{"formula": "monoclinic trizinc diantimonide", "sg": "C2/m", "xc": "r2SCAN-L", "density of states within about 0.2 eV of the Fermi level [states/eV per atom]": 0.032}
{"formula": "orthorhombic trilithium tantalate", "sg": "Pmn2₁", "experiment": "Li3TaO4 (alloy, Fm-3m): band gap = 4.65 eV", "xc": "DD-r2SCANH", "computed band gap [eV]": 8.7}
{"formula": "ZrO2", "sg": "Pca21", "case": "-3% biaxial strain in the (010) plane", "xc": "PBEsol", "hole mass (harmonic mean over directions) [m_e]": 2.381, "energy relative to the unstrained cell [meV/atom]": 25.43, "mean in-plane stress, positive in tension [GPa]": -11.75}
{"formula": "tetragonal GeSn₃", "sg": "I4̄2d", "case": "on the lattice of InSn3", "xc": "PBEsol", "density of states within about 0.2 eV of the Fermi level [states/eV per atom]": 0.526}
{"formula": "tetragonal BiCuSn", "sg": "I4mm", "xc": "N12-SX", "computed band gap [eV]": 0.0}
{"formula": "rhombohedral AsIn₂Ni₃", "sg": "R3̄m", "case": "on the lattice of Mg2Ni3As", "xc": "r2SCAN", "computed band gap [eV]": 0.0}
{"formula": "hexagonal In₂SSe", "sg": "P6̄m2", "xc": "LDA", "electron effective mass [electron masses]": 0.09}
{"formula": "GeSi7C2", "sg": "Cm", "case": "on the lattice of SnSi7C2", "xc": "r2SCAN", "mean distance to the nearest neighbour [Å]": 2.131, "mean distance from the Ge site to its 4 nearest neighbours [Å]": 2.218}